Computed values

- Te-I, (0001) surface, 6.0 Å film: HSE03 calculated minimum direct band gap 1.343 eV; vs lab value: bulk Te (P3221): band gap 0.32 eV
- In2AlAs2Sb (Imm2, #44), (100) surface, 8.7 Å film: HSE06+D3(BJ) calculated minimum direct band gap 1.625 eV
- NaLaOSe (R3m, #160), (11-20) surface, 10.0 Å film: HSE06@PBE calculated minimum direct band gap 2.645 eV
- ordered NaCl0.6Br0.4 (C2/m, #12), (100) surface, 18.2 Å film: HSE06@PBE calculated minimum direct band gap 5.659 eV
- α-NaS, (10-10) surface, 17.6 Å film: PBE0@PBE calculated minimum direct band gap 3.019 eV
- Al3PAs2 (P3m1, #156), (11-20) surface, 9.9 Å film: HSE03 calculated minimum direct band gap 1.487 eV
- ilmenite-type ZnSnO3, (0001) surface, 14.3 Å film: WC calculated minimum direct band gap 1.701 eV; vs lab value: bulk ZnSnO3 (R-3): optical gap 3.7 eV (at an unstated temperature, by optical absorption)
- MgZn2O3 (Imm2, #44), (010) surface, 9.8 Å film: HSE06@PBE calculated minimum direct band gap 3.412 eV; vs lab value: MgZn2O3 (alloy, P63mc): band gap 3.99 eV (film, optical transmission)
- Mg2H2O3 (P-3m1, #164), atomically thin sheet, 2 layers: PBE+D3(BJ) calculated minimum direct band gap 2.774 eV
- ordered In0.5Ga0.5S (R3m, #160), atomically thin sheet, 1 layer: HSE06@PBE calculated minimum direct band gap 2.942 eV
- Hf2ZrS6 (C2/m, #12): HSE06@PBE calculated minimum direct band gap 1.854 eV
- MgSnCS (R3m, #160), (11-20) surface, 5.7 Å film: DFT-LDA calculated minimum direct band gap 0.386 eV
- BP (P-6m2, #187), atomically thin sheet, 3 layers: rev-vdW-DF2 calculated minimum direct band gap 0.831 eV; vs lab value: BP (F-43m): smallest direct gap 4.25 eV (film, photo- and electroreflectance)
- wurtzite InN, (11-20) surface, 7.1 Å film: GGA-PBEsol calculated minimum direct band gap 0.638 eV; vs lab value: bulk InN (P63mc): band gap 0.7 eV (photoluminescence)
- hexagonal-diamond Ge, (0001) surface, 6.6 Å film, hydrogen-capped: HSE03 calculated minimum direct band gap 1.099 eV
- SrZrO3 (Pnma, #62): GGA-PBE calculated minimum direct band gap 3.746 eV
- Hf2SSe3 (Pm): HSE06@PBE calculated minimum direct band gap 1.544 eV; vs lab value: Hf2SSe3 (alloy, P-3m1): band gap 1.35 eV (300 K, optical absorption edge)
- ZnSiPAs (R3m, #160), (11-20) surface, 5.8 Å film: GGA-PBE (remark: doubtful: the gap is so narrow that the bands may be crossed or inverted) calculated minimum direct band gap 0.153 eV
- delta-GaSe: HSE06@PBE calculated minimum direct band gap 1.515 eV; vs lab value: GaSe (P63mc): band gap 3.5 eV (film, 1 layer, 77 K, scanning tunnelling spectroscopy)
- In2Ga4SeS5 (Cm), sheet, 1 layer: PBE0@PBE calculated minimum direct band gap 3.608 eV
- InSc2N3 (Immm), (010) surface, 6.8 Å film: DFT-LDA calculated minimum direct band gap 1.308 eV
- ordered In0.2Ga0.4Al0.4P (Imm2, #44): GGA-PBEsol calculated minimum direct band gap 1.324 eV
- SnPbGe2 (P3m1), (11-20) surface, 4.5 Å film: GGA-PBE calculated minimum direct band gap 0.374 eV
- ordered InSe0.5S0.5 (R3m, #160), atomically thin sheet, 3 layers: PBE0@PBE calculated minimum direct band gap 2.189 eV
- 2H-SiC (P63mc, #186): PBE0@PBE calculated minimum direct band gap 5.731 eV; vs lab value: SiC (3C, F-43m): smallest direct gap 6.0 eV (298 K)
- rutile HfO2, (110) surface, 6.9 Å film: r2SCAN meta-GGA calculated minimum direct band gap 4.548 eV; vs lab value: bulk HfO2 (phase not stated): smallest direct gap 5.9 eV
- brizziite (NaSbO3), (11-20) surface, 10.7 Å film: r2SCAN meta-GGA calculated minimum direct band gap 2.698 eV; vs lab value: bulk NaSbO3 (ilmenite, R-3): band gap 3.6 eV
- InAlN2 (R-3m): DFT-LDA calculated minimum direct band gap 2.079 eV; vs lab value: Al0.5In0.5N (alloy, wurtzite, P63mc): optical gap 2.56 eV (film, sputtered on sapphire, degenerate n-type 10^20-10^21 cm-3, Burstein-Moss shifted)
- ordered Sn0.25Ge0.75Te (Cm, #8), (010) surface, 4.2 Å film: GGA-PBEsol calculated minimum direct band gap 0.478 eV
- BiSbSeTe2 (R3m, #160), atomically thin sheet, 2 layers: r²SCAN+rVV10 calculated minimum direct band gap 0.582 eV
- Ga2AlP2As (P3m1, #156), (11-20) surface, 3.9 Å film: HSE06@PBE calculated minimum direct band gap 2.810 eV
- CaMgTe2 (P3m1, #156), (11-20) surface, 7.1 Å film: GGA-PBEsol calculated minimum direct band gap 2.468 eV